First-principles data

Formula  Space group  Method  Remark  Energy of formation [eV per atom]  experiment
Hg2Pb2Se3Te  Fmm2, #42  r2SCAN  -  -0.28  -
HfInSSe  R3m, #160  BEEF-vdW  -  -1.07  -
Na4OBrI  I4mm  r2SCAN  -  -1.62  -
Ag3La4Pd  P4/mmm, #123  r2SCAN  -  -0.39  -
H6RbRuY  F-43m, #216  r2SCAN  -  -0.40  -
CTaZr  P31m, #157  r2SCAN  -  -0.62  -
Sr4PbO5  I4  TM  -  -2.51  -
Cd2PbS2Te  P3m1  PBEsol+D3  -  -0.42  -
NbTiPtSe6  P3m1  BEEF-vdW  -  -0.73  -
AgAuGa2Te4  P1, #1  optB88-vdW  doubtful: it includes the strain energy of another functional's geometry  -0.12  -
Ba2GaNbO6  Fm-3m, #225  LDA  -  -3.07  -
InLiO2  R-3m, #166  MACE-MPA-0 (machine-learned potential)  -  -1.84  -
famatinite-type Cu3SbSe4  -  PBEsol  -  -0.15  formation enthalpy -178.6 kJ/mol (powder, 298 K, EMF)
IrLaPSi  P4/nmm, #129  MACE-MPA-0 (machine-learned potential)  -  -1.19  -
AsBa4Br4Cl  Immm, #71  r2SCAN  -  -2.38  -
Sr4Ir4AlGaSi2  I4mm  LDA  -  -0.65  -
CsBr3  P-1  HSE06  -  -1.07  CsBr3 (Pnma): formation enthalpy -432.6 kJ/mol, or -1.121 eV/atom (298.15 K, National Bureau of Standards evaluation of measurements)
Ga5AlN2P4  P3m1  LDA  doubtful: it includes the strain energy of another functional's geometry  -0.31  -
Ba2Cu2O3  C2/m  MACE-MPA-0+D3(BJ) (machine-learned potential)  -  -1.75  -
MoNb3Ru2  Cmmm, #65  PET-OMAD-S (machine-learned potential)  -  -0.22  -
C2In2TaV3  P3m1, #156  optB88-vdW  -  -0.39  -
YAsO3  R3m  r2SCAN  -  -2.59  -
Li2SrSnTeSe3  Cm  LDA  -  -1.07  -
BiNbO5  P4/n, #85  PBEsol  -  -1.58  -
GaPt2Sc  P63/mmc, #194  PET-MAD-S 1.6 (machine-learned potential)  -  -1.13  -
La2MgO6Sn  R-3, #148  HSE06  doubtful: it includes the strain energy of another functional's geometry  -2.93  -
Cu2InMg  P4/mmm, #123  r2SCAN  -  -0.05  -
Ca2Cu4S3Se  Cm, #8  HSE06  -  -1.10  -
Ta2AgBr12  P-1  HSE06+D3(BJ)  -  -1.01  -
Br2Cl2Cs2Ge  I4/mmm, #139  mBEEF  -  -1.63  -
Y3GaAl2N6  P3m1  MACE-MPA-0 (machine-learned potential)  -  -1.12  -
Co4Ti3Zn  R-3m, #166  MACE-MPA-0 (machine-learned potential)  -  -0.40  -